Calculated properties

Q: What does DFT (PBEsol) give for In6SiSr2 [P-3m1]?
A: The E_f is -0.28 eV atom⁻¹.

Q: What does PBEsol+DMFT give for Cd3Pd4 [R-3]?
A: The largest persistent d-electron local moment in the paramagnet is 0.008 μB, the maximum short-time (τ = 0) d-shell moment is 0.501 μB and the quasiparticle mass renormalization is 1.001.

Q: What does hybrid DFT (HSE06) give for Bi2O6U [P-3m1]?
A: The calculated VBM–CBM gap is 2.68 eV.

Task: estimate the DFT (PBEsol) result for RbVBr6 [F-43m].
Answer: isotropic shear modulus μ (Hill approximation) 2.48 GPa, Hill Young's modulus E_H 6.85 GPa, second-order elastic constant C11 11.32 GPa, second-order elastic constant C12 8.77 GPa and second-order elastic constant C44 3.87 GPa

Task: estimate the LDA (VWN) result for body-centered cubic Ar (remark: doubtful).
Answer: hole effective mass m_h* harmonically averaged over directions 3.430 m_0

Task: estimate the DD-RSH-CAM result for CaIrO3-type MgO3Si (+2.4% uniaxial strain along [100]).
Answer: calculated lowest direct bandgap 8.635 eV
As measured, unstrained MgO3Si (enstatite, Pbca) has a band gap of 8.8 eV (300 K, normal-incidence specular reflectance).

Q: What does PET-OMat-S (machine-learned potential) give for Cu2S4SnZn [Fmm2]?
A: The average volume per atom is 20.3 A^3/atom.
In experiments on Cu2S4SnZn (I-4), the volume is 20.02 Å³/atom (293 K, diffraction).

Q: What does DFT (r2SCAN) give for As5Ga6Sb [P3m1] (on the lattice of Al6As5Sb)?
A: The compression modulus is 65 GPa.